With DFT (PBEsol), we obtain for the silver zinc gallium sulfide AgZnGaS₃ (Cm) (remark: doubtful) a ⟨ε∞⟩ of 7.186 and a static refractive index n(0) averaged over directions of 2.681.
Calculations on NbMo₂ intermetallic (Cmcm) with DFT (PBEsol) (remark: without LO-TO splitting) yield a highest phonon wavenumber at q = 0 (without LO–TO splitting) of 264 cm^-1.
Experiment gives unstrained LaNi2P2 (I4/mmm) a = 4.01, c = 9.604 Å (295 K, X-ray diffraction). Calculations on the lanthanum nickel phosphide LaNi₂P₂ (I4/mmm) ((001) biaxial strain, ε = +2%) with DFT (r2SCAN) yield a cell parameter a of 4.071 Å, a c of 9.466 Å, a ρ of 6.737 g/cm3, an average distance from each atom to its closest neighbor of 2.475 Å, a minimum first-shell distance around La of 3.121 Å and a maximum first-shell bond length around lanthanum of 3.145 Å.
Calculations on pyrochlore lutetium dititanate ((001) biaxial strain, ε = +0.5%) with HSE06+BSE yield a n_BSE(589 nm) of 2.432.
With hybrid DFT (HSE06), we obtain for CaCd₄Zn₂ intermetallic (I4/mmm) a computed VBM–CBM gap of 0.0 eV.
With PET-MAD-S 1.6 (machine-learned potential), we obtain for the francium bismuth bromide FrBiBr₆ (R3̄) ((112̄0) biaxial strain, ε = +0.75%) an elastic strain energy of 0.446 meV/atom and an average in-plane normal stress (+ tensile, − compressive) of -0.033 GPa.
Calculations on the hafnium tungsten nitride Hf₂WN (Immm) with DFT (r2SCAN) yield a lowest zone-center optical phonon frequency (negative if imaginary) of 117.0 cm^-1.
Calculations on Ge3 Si1 (Pmma) ((010) biaxial strain, ε = -3%) with Tersoff (force field) yield an elastic strain energy of 24.21 meV/atom and an average in-plane normal stress (+ tensile, − compressive) of -6.157 GPa.
With DFT (PBEsol), we obtain for Bi1 Br1 Ca4 Te2 (I4/mmm) a formation energy from the elements of -1.5 eV atom⁻¹.
With DFT (r2SCAN), we obtain for GaAlB2As2P2 (Pm) a directionally averaged hole effective mass (harmonic mean) of 0.247 m_0, a highest Γ-point phonon frequency of the simulation cell of 683.7 cm^-1 and a GaAlB₂P₄–GaAlB₂As₄ mixing energy (Pm endmembers as reference) of 11.43 meV/atom.
Calculations on Al4 In1 P4 Sb1 (R3m) (uniaxial [112̄0] strain of +1.5%) with M08-HX yield a computed Eg (direct) of 3.629 eV.
Calculations on Br2 Cl2 In1 O4 Sc3 (Fmm2) with HSE06+D3(BJ) yield a modulus of rigidity (Hill average) of 26.69 GPa, a Young's modulus (Voigt–Reuss–Hill average) of 66.02 GPa, a highest Γ-point phonon frequency of the simulation cell of 655.8 cm^-1, a Sc₂O₂ClBr–In₂O₂ClBr mixing energy (Pmm2 endmembers as reference) of 18.48 meV/atom and a Poisson's ratio νH in the Hill approximation of 0.237.